Computed values

intermetallic TiTaWAl in Pmmm by HSE06 → volume per atom 16.2 Å³/atom
cubic diamond (C), uniaxial strain ε = -2.4% along [111] by LDA → volume per atom 5.4 Å³/atom; vs measured: unstrained C (Fd-3m): volume 5.67 Å³/atom (293 K, diffraction)
TiReSSe3 in P3m1 by HSE06+D3(BJ) → volume per atom 18.9 Å³/atom
Rb2HgGeSe4 in I-42m by WC → volume per atom 29.0 Å³/atom
indium telluride (In2Te3) in I41md by LDA → volume per atom 39.2 Å³/atom; vs measured: In2Te3 (F-43m): volume 35.18 Å³/atom (diffraction)
BiCdMgLi2Sb in Pmm2 by r²SCAN → volume per atom 25.5 Å³/atom
yttrium zirconium tin carbide (YZrSnC) in P-3m1 by HSEsol → volume per atom 19.5 Å³/atom
beryllium oxide (BeO) in P42/mnm, (110) plane strained biaxially by +1% by PBEsol → volume per atom 7.3 Å³/atom; vs measured: unstrained BeO (P42/mnm): volume 6.97 Å³/atom (diffraction)